MACE-MPA-0 (machine-learned potential) gives Li2TeS3 in P21/c an average volume per atom of 21.2 Å^3/atom.

r2SCAN predicts that PdV8 in #139 has an average volume per atom of 13.4 Å^3/atom.

LDA gives TlMgCsF4 in #107 an average volume per atom of 16.1 Å^3/atom.

r2SCAN gives IrSr2N2 in #139 an average volume per atom of 19.1 Å^3/atom.

PET-MAD-S 1.6 (machine-learned potential) predicts that CrP2 in #12 has an average volume per atom of 12.6 Å^3/atom.

Experimentally, Zn2SiO4 (R-3) has a volume of 12.42 Å³/atom (diffraction). LDA predicts that Zn2SiO4 in #121 has an average volume per atom of 11.7 Å^3/atom.

PET-OMat-S (machine-learned potential) predicts that IrAg2CuAl4 in P3m1 has an average volume per atom of 16.0 Å^3/atom.

r2SCAN predicts that Zn4Ni4Co4Zr3Hf in #215 has an average volume per atom of 13.6 Å^3/atom.

PBEsol+D3 gives CdKRbSi in #38 an average volume per atom of 33.0 Å^3/atom.

PBEsol gives Sr4As2ClBr in #10 an average volume per atom of 31.2 Å^3/atom.

r2SCAN predicts that Al3CuLa in #42 has an average volume per atom of 19.6 Å^3/atom.

r2SCAN gives Pd6SnSb2 in P-62m an average volume per atom of 17.2 Å^3/atom.